DFT results

[DFT-r2SCAN] Ti3RhC2 (space group P63/mmc): volume per atom = 12 A^3/atom
[r2SCAN+U] tetragonal CaCu2La2O6 (space group I4/mmm): volume per atom = 13 A^3/atom
[DFT-r2SCAN] trigonal Al2C2Nb3Zr (space group P3m1): volume per atom = 15 A^3/atom
[DFT-r2SCAN] hcp Dy (space group P63/mmc): volume per atom = 32 A^3/atom [experiment: volume = 31.52 Å³/atom (diffraction)]